{"formula": "BaCa2P2", "sg": "P-3m1", "case": "(10-11) surface, 10.8 Å film", "xc": "DFT (PBEsol)", "CBM depth below vacuum [eV]": 1.87}
{"formula": "BiCuS2(11-20) surface", "sg": "R-3m", "case": "6.3 Å thin film", "xc": "DFT (PBEsol)", "CBM depth below vacuum [eV]": 4.58}
{"formula": "AgBaSbSe3(0 1 0) surface", "sg": "P21/m", "case": "10.6 Å thin film", "xc": "HISS+SOC", "CBM depth below vacuum [eV]": 3.38}
{"formula": "stannite-type CdCu2SiTe4(1 0 0) surface", "case": "9.1 Å thin film", "xc": "hybrid DFT (HSE06)", "remark": "doubtful: the cells may differ in a second way, such as a distortion that only some of them made, so their differences needn't come from the stated change", "CBM depth below vacuum [eV]": 4.58}
{"formula": "TlSrO2Br(0 0 1) surface", "sg": "P21/m", "case": "16.4 Å thin film", "xc": "optPBE-vdW", "CBM depth below vacuum [eV]": 3.64}
{"formula": "Cu2MgCaP2(11-20) surface", "sg": "P-3m1", "case": "3.9 Å thin film", "xc": "DFT (r2SCAN)", "CBM depth below vacuum [eV]": 3.46}
{"formula": "VOF(0 0 1) surface", "sg": "P41212", "case": "12.1 Å thin film", "xc": "r2SCAN+D3(BJ)", "CBM depth below vacuum [eV]": 3.65}
{"formula": "ordered PbSnS1.5Te0.5(1 0 0) surface", "sg": "P-1", "case": "13.8 Å thin film", "xc": "hybrid DFT (HSE06)", "remark": "doubtful: the cells may differ in a second way, such as a distortion that only some of them made, so their differences needn't come from the stated change", "CBM depth below vacuum [eV]": 3.98}
{"formula": "In2Ga2N3As", "sg": "R3m", "case": "(11-20) surface, 3.5 Å film", "xc": "DFT (PBEsol)", "CBM depth below vacuum [eV]": 3.87}
{"formula": "Sr5N2S2(0 1 0) surface", "sg": "C2/m", "case": "4.9 Å thin film", "xc": "hybrid DFT (HSE06)", "CBM depth below vacuum [eV]": 1.94}
{"formula": "CrRbSe2(11-20) surface", "sg": "R3m", "case": "5.7 Å thin film", "xc": "hybrid DFT (HSE06)", "remark": "doubtful: the cell's symmetry or starting geometry may have kept it from a lower structure", "CBM depth below vacuum [eV]": 2.96}
{"formula": "beta-InSe", "sg": "P63/mmc", "case": "two-dimensional (2D) nanosheet, 1L nanosheet", "xc": "r2SCAN+rVV10", "CBM depth below vacuum [eV]": 4.22, "experiment": "InSe (layered, R3m): electron affinity = 4.45 eV (few layers)"}